Calculated properties

## MoW [Cmme, no. 67]
DFT-PBEsol results
DOS within ~0.2 eV of EF: 0.549 states/eV per atom

## high-temperature clinoenstatite (MgSiO3) [C2/c], +3% biaxial strain in the (001) plane, other dimensions held
DFT-PBE results
E(ε) − E(0): 11.88 meV/atom
average in-plane stress (tensile positive): 5.179 GPa

## lithium indate [I4_1/amd, no. 141], (001) biaxial strain, ε = -3%
DFT-PBEsol results
remark: without LO-TO splitting
highest optical phonon frequency at Γ: 628 cm-1

## GaAlO3 [R3m], -1.6% biaxial strain in the (11-20) plane
HSE06@PBE results
computed minimum vertical band gap: 4.780 eV
experimental value: GaAlO3 (alloy, R-3c): band gap 6.45 eV (film, XPS energy-loss onset)

## Ga2Cu4O7 [P6_3/mmc, no. 194]
SevenNet-l3i5 (machine-learned potential) results
cell volume per atom: 11.4 A^3/atom

## Zn6SSe4Te [P3m1, no. 156]
Stillinger-Weber (force field) results
bulk modulus K: 80 GPa

## AlBPSb [R3m]
DFT-PBE results
average electron effective mass: 0.32 m0

## Sn3Ge3Si2 [Pmm2, no. 25]
DFT-PBEsol results
formation enthalpy: 0.10 eV per atom

## Li2NaF3 [P2/m, no. 10], (010) biaxial strain, ε = -1%
DFT-PBEsol results
longest center-to-vertex distance in the Na coordination polyhedron: 2.189 Å
strain component in the direction normal to (010): 0.679 %

## θ-tantalum(III) nitride
LDA+SOC results
DOS within ~0.2 eV of EF: 0.027 states/eV per atom

## Ni8CoFe3 [Pmmm, no. 47], (001) biaxial strain, ε∥ = -3.6%, ε⊥ = 0
DFT-PBEsol results
DOS within ~0.4 eV of EF: 0.816 states/eV per atom
spin polarisation in the vicinity of the Fermi level: -49.96 %
maximum local spin moment: 2.742 μB
E(ε) − E(0): 48.46 meV/atom
average in-plane stress (tensile positive): -22.01 GPa

## Y2GeSiO7 [Cm], -1.5% uniaxial strain along [001]
DFT-PBE results
remark: doubtful
hole effective mass (harmonic mean over directions): 2.748 m0

## AlZnScC2 [P-4m2, no. 115], under 6 GPa pressure
PBE0 results
computed Eg: 2.12 eV

## YSc3Al2N6 [C2]
DFT-PBEsol results
hole effective mass (harmonic mean over directions): 0.398 m0

## Cu2CaSrO4 [I4/mmm, no. 139]
DFT-PBEsol results
DOS within ~0.2 eV of EF: 0.190 states/eV per atom

## RbTeSeO6 [Imma, no. 74]
SevenNet-l3i5 (machine-learned potential) results
cell volume per atom: 14.6 A^3/atom

## TaTiPb2O6 [P4/mmm, no. 123]
DFT-PBE results
remark: doubtful
net magnetic moment μ: 0.06 μB/atom

## AlInSb2 [R3m, no. 160]
DFT-PBE results
remark: doubtful: the gap is so narrow that the bands may be inverted
hole effective mass (harmonic mean over directions): 0.052 m0

## ruthenia [P4_2/mnm, no. 136], (001) biaxial strain, ε = -3.6%
GFN1-xTB (tight binding) results
cell volume per atom: 10.1 A^3/atom
experimental value: unstrained RuO2 (P42/mnm): volume 10.46 Å³/atom (diffraction)

## CoInCa3O6 [R-3c, no. 167]
DFT-r2SCAN results
maximum local spin moment: 0.000 μB

## Zr3AlN [Cmcm], -0.5% biaxial strain in the (001) plane
SevenNet-0 (machine-learned potential) results
E(ε) − E(0): 0.545 meV/atom
average in-plane stress (tensile positive): -0.988 GPa

## ZnHg4CdTe6 [Cm, no. 8]
PET-OMat-S (machine-learned potential) results
remark: without LO-TO splitting
highest optical phonon frequency at Γ: 152 cm-1

## Zn2HgCdS4 [P3m1, no. 156], (0001) biaxial strain, ε = +2%
DFT-r2SCAN results
average electron effective mass: 0.14 m0

## Ga3As2P [P3m1]
DFT-HSE06 results
computed Eg: 1.77 eV